[transition-state theory on optB88-vdW//r²SCAN+rVV10] bare ruthenium(0001), reaction Hf(NMe2)4 → C8H23HfN4* + H* (by C-H scission; Hf(NMe2)4 = tetrakis(dimethylamido)hafnium) at a full inhibitor layer of ethanethiol (bound by EtSH → C2H5S* + ½ H2; 6.3 per nm²), 1.57 nm² cell, gas at 10 Pa (remark: not checked against measurements; a product has no bond to the surface, and might desorb; assumes that the H is carried off; with estimated vibrations): lg(r_net / s⁻¹) per site, competing pathways excluded, T = 150 °C = -29.4, lg(r_net / s⁻¹) per site, competing pathways excluded, T = 250 °C = -25.1, lg(r_net / s⁻¹) per site, competing pathways excluded, T = 350 °C = -22.1
[r²SCAN+rVV10] bare RuAl(110) surface, Cl atom (bonded to Al and 2 Ru of the surface; one of 2 alike) of reacted SOCl2 (split into OS (on Al and Ru) and 2 × Cl (on Al and Ru)), coverage 1.00 per nm² (remark: other products may be lower): adsorbate–substrate bond distance d(Cl–Al) = 2.41 Å, length of the shortest bond from chlorine to surface ruthenium = 2.47 Å, longest Cl–Ru bond length to the surface = 2.50 Å, perpendicular height above the outermost heavy atom of the adsorbate-free substrate = 1.9 Å
[HSE06 on r²SCAN geometries] amorphous InGaZnO4, O atom (bonded to 2 Ga and 1 Zn; 3.01 Å from the defect) at an O vacancy holding two H (charge 0; as two H on metals; the missing O was bonded to 1 In and 2 Ga; nearest metals Ga at 2.0 Å, Ga at 2.0 Å, In at 2.4 Å, Zn at 2.9 Å and Zn at 3.0 Å) (remark: such values missed their lab check; a learned potential made the glass): NQCC C_Q for ¹⁷O = 5.00 MHz
[LDA] wurtzite GaN containing 41.7 at.% scandium relative to total cations, (0001) film at 0% biaxial strain, one quasi-random Ga28Sc20N48 cell, single domain (remark: not checked against measurements): piezoelectric coefficient e33 = 2.11 C/m2, piezoelectric coefficient e31 = -0.61 C/m2, piezoelectric coefficient e15 = -0.26 C/m2, effective thin-film piezoelectric coefficient e31,f = -2.07 C/m2
[PBEsol] molybdenum (Im3̄m), Mo-site Bi impurity at the screw dislocation (b = 1/2⟨111⟩), Burgers vector 1/2⟨111⟩, line along ⟨111⟩, one defect per 8.1 Å of line: shortest interatomic distance to Bi at the core = 2.74 Å, Löwdin charge on Bi at the dislocation core = -0.04 e, distance of the lowest-energy site from the dislocation core centre = 1.6 Å, excess Voronoi cell volume at its preferred segregation site in the solute-free core = 3.3 %
[r2SCAN] niobium (Im3̄m), Pd substituting for Nb at the (112) coherent twin boundary, after sliding sideways from the ideal structure: Q_Bader(Pd), site nearest the fault plane = -1.35 e, nearest-neighbour distance of Pd at the site closest to the fault plane = 2.818 Å, net atomic charge of Pd from Bader analysis, far from the fault = -1.38 e, shortest interatomic distance to Pd at a site far from the fault = 2.861 Å, defect relaxation volume away from the fault, in the bulk-like region = -4.2 Å^3
[binary-encounter-Bethe (BEB) theory on Hartree-Fock orbitals with an ωB97M-V threshold] gaseous Ti(NH2)2(NMe2), name: diamido(dimethylamido)titanium (remark: not checked against measurements; Hartree-Fock's electronic state may differ from DFT's): total electron-impact ionization cross section at the peak = 16.9 Å², electron kinetic energy at the ionisation cross-section peak (E_peak) = 76 eV
[r²SCAN+rVV10 on rescaled rev-vdW-DF2 geometries] interstitial O in the Al(111) subsurface, 2.0 O atoms/nm², most stable site 2.15 to 4.3 Å deep (remark: the same calculation in rev-vdW-DF2 missed its lab check on pure metals): absorption energy (μ_O = E(H₂O) − E(H₂), gas-phase references, exothermic negative) = -1.28 eV, relative energy vs. surface O = 0.90 eV
[HISS] α-quartz SiO2 (P3221), As on O's site, net spin 1 μB at charge +2 and 0 μB at charge +1, in a metastable form at charge +1 (remark: it has rearranged away from the named sites; a lower state was found): generalized coordinate change ΔQ, charge states +2/+1 = 2.20 amu^½ Å, maximum ionic displacement between the +2 and +1 charge states = 0.14 Å
[rev-vdW-DF2//r²SCAN+rVV10] initially clean Au(100) after adsorption of 0.7 Br atoms per nm², reaction Br(g) → Br(surface), 1.34 nm² cell (remark: r2SCAN+rVV10 missed its lab check): avg. reaction energy, zero to current coverage = -2.51 eV
[RPBE] TiNi₂Cu (Pmmn), with the a axis shorter than b: lattice parameter along the a axis = 4.2766 Å, lattice constant b = 5.2425 Å, c = 4.4749 Å [measured: a = 5.067, b = 4.216, c = 4.495 Å (on the paper's own axes)]
[PBEsol] β-Si3N4(0001) with 6.0 NH2 and 6.0 NH per nm², band of the wag of NH2 bonded to two Si (mixed with the twist of NH2 bonded to two Si; one mode per cell) at the reacting site after the step N-H* + MoCl5 → N-MoCl4* + HCl, 1.5 nm² cell (remark: not checked against measurements; the product may have lower forms): infrared intensity I_⊥ (per cell, field perpendicular to the surface plane) = 12 km/mol
[HSE06] cubic diamond (carbon), Au interstitial migration, path: the lowest for long-range travel, charge -1 (remark: the same calculation in r2SCAN missed its lab check): ΔP_min, lowest principal value of the transition-state elastic dipole tensor less the orientational average of the ground-state one (P > 0 for expansion) = -37.6 eV, intermediate principal component of the activation elastic dipole, saddle point minus orientation-averaged ground state (positive if it expands the crystal) = -16.6 eV, maximum eigenvalue of the elastic dipole difference P_saddle − ⟨P_gs⟩, with ⟨ ⟩ the average over orientations (positive = expansive) = 64.2 eV
[ωB97M-V/C-PCM//B3LYP-D4 with no outer waters] solution-phase equilibrium CHN₄⁻ + [Ni(H₂O)₆]²⁺ ⇌ [Ni(CHN₄)(H₂O)₅]⁺ + H₂O (solvent: water), ligand, in any protonation state: tetrazolate (remark: the same calculation in ωB97M-V/SMD missed its lab check): decadic logarithm of the complexation constant at 25 °C = 9.3
[ωB97M-V/SMD//B3LYP-D4 with no outer waters] aqueous [Sb(H2SiO4)(OH)2(H2O)]⁻, seesaw, singlet, ligand bound by 1 O, protonated at O ×2; ligand, in any protonation state: silicate: Wiberg bond index between Sb and the ligand O atom = 0.67, Sb–OH Wiberg bond index (min) = 0.65, highest Wiberg bond index (WBI) between Sb and a hydroxide ligand = 0.68, Wiberg bond index for Sb–O(aqua) = 0.14
[r2SCAN] amorphous oxide with a metal composition of In:Ga:Zn = 5:1:6, Zn atom (neighbours O at 1.87, 1.91 and 2.07 Å; nearest metal Ga at 2.79 Å; 1.74 Å from the defect) at an O vacancy (charge +1; the missing O was bonded to 1 In, 1 Ga and 1 Zn; nearest metals Zn at 1.7 Å, Ga at 1.9 Å, In at 2.7 Å, Zn at 3.3 Å and Zn at 3.3 Å) (remark: a learned potential made the glass; it may ionize in a larger cell; this form is never the stable one in HSE06): s-orbital spin population in the atom's PAW sphere = 0.028 electrons, n_p↑ − n_p↓ within the atomic PAW sphere = 0.041 electrons, on-site d spin population (PAW sphere) = 0.016 electrons